Simulation summary

## W16Zr7SbO64 (space group No. 146)
r2SCAN results
atomic volume: 17.6 Å^3/atom

## TaInO3 (space group No. 12)
r2SCAN results
atomic volume: 17.0 Å^3/atom

## CuTi4C3 (space group No. 194)
r2SCAN results
atomic volume: 11.5 Å^3/atom

## (H3O)PbFe5(HSO4)6(SO4)6 (space group P1)
r2SCAN+U+rVV10 results
atomic volume: 11.9 Å^3/atom

## Heusler InNi2Mg
r2SCAN results
atomic volume: 14.3 Å^3/atom

## BiIn (space group No. 63)
r2SCAN+rVV10 results
atomic volume: 30.5 Å^3/atom
experimental value: BiIn (P4/nmm): volume = 29.88 Å³/atom (diffraction)

## GaFe8Ge2 (space group No. 71)
r2SCAN results
atomic volume: 12.8 Å^3/atom

## HgAg2GeSe2S2 (space group No. 7), non-spin-polarized
r2SCAN results
atomic volume: 24.8 Å^3/atom

## Rh2Ge3Te2Se (space group P-1)
r2SCAN+rVV10 results
atomic volume: 21.9 Å^3/atom

## Bi2Mg2Ba (space group No. 166)
HSE06+D3 results
atomic volume: 32.4 Å^3/atom
experimental value: Bi2Mg2Ba (P-3m1): volume = 33.63 Å³/atom (diffraction)

## Rh2YSi2 (space group No. 139)
r2SCAN results
atomic volume: 16.2 Å^3/atom

## Pd5TiMg4 (space group No. 65)
r2SCAN results
atomic volume: 15.7 Å^3/atom

## HgAg2SiO4 (space group No. 9), non-spin-polarized
r2SCAN results
atomic volume: 14.2 Å^3/atom

## LiSc2Te4 (space group C2/m)
r2SCAN+rVV10 results
atomic volume: 28.0 Å^3/atom

## TiGe2 (space group No. 63)
r2SCAN results
atomic volume: 16.1 Å^3/atom
experimental value: TiGe2 (Fddd): volume = 15.97 Å³/atom (diffraction)

## Nb3Ta2O11Cl2 (space group No. 38)
r2SCAN+D4 results
atomic volume: 15.6 Å^3/atom

## Ag2CsI3 (space group No. 63)
r2SCAN+rVV10 results
atomic volume: 39.0 Å^3/atom
experimental value: Ag2CsI3 (Pnma): volume = 39.52 Å³/atom (diffraction)

## BeMgSiO4 (space group No. 146), non-spin-polarized
r2SCAN results
atomic volume: 10.4 Å^3/atom

## BaSiSe2S (space group Pnma)
r2SCAN results
atomic volume: 27.4 Å^3/atom

## MgB12C2 (space group No. 74)
r2SCAN results
atomic volume: 7.2 Å^3/atom

## IrW3B3 (space group No. 63)
r2SCAN results
atomic volume: 11.1 Å^3/atom

## VSbO5 (space group No. 14)
r2SCAN+U+rVV10 results
atomic volume: 10.8 Å^3/atom

## AlFe3Te2 (space group No. 194)
r2SCAN results
atomic volume: 20.7 Å^3/atom

## Rh2ThAc (space group No. 59)
r2SCAN results
atomic volume: 24.6 Å^3/atom